Calculated properties

- BaCuZnP₂ (space group I4̄m2, #119): DFT-PBEsol total magnetic moment per atom 0.00 μ_B/atom
- LuRh₃C (space group Pm3̄m, #221): r2SCAN, from the optical spectrum plasma frequency of the Drude term 1.59 eV
- ordered Mg₀.₇₅Zn₀.₂₅O (space group I4/mmm, #139): a fit to the RPA's screening (on r2SCAN's bands) range-separation parameter of the model dielectric function 1.47 Å⁻¹
- Na2BaAs2 (space group I4/mmm): DFT-r2SCAN D_calc 4.09 g/cm3, energy relative to competing phases 14 meV atom⁻¹, E_coh per atom 2.83 eV per atom, density of states at the Fermi energy 0.03 per eV per atom
- zinc-blende BP: DFT-r2SCAN (remark: without LO-TO splitting) ω_max(Γ) 819 cm⁻¹ [observed: highest zone-centre phonon 794 cm⁻¹ (zinc blende, 300 K, Raman scattering)]
- Hf2TcIr (space group P4/mmm): DFT-r2SCAN volume 17.2 Å^3/atom
- (NF₄)(HF₂) (space group I4̄m2, #119): rev-vdW-DF2 heat of formation -0.64 eV per atom
- SrIrN (space group P4/mmm, #123): DFT-r2SCAN smallest principal plasma frequency ħω_p 1.62 eV, solar absorptance αs (flat surface) 46 %, −ε′/ε″ (633 nm) 0.54, R at 633 nm 53 %, visible light transmission (VLT) at 10 nm film thickness 54 %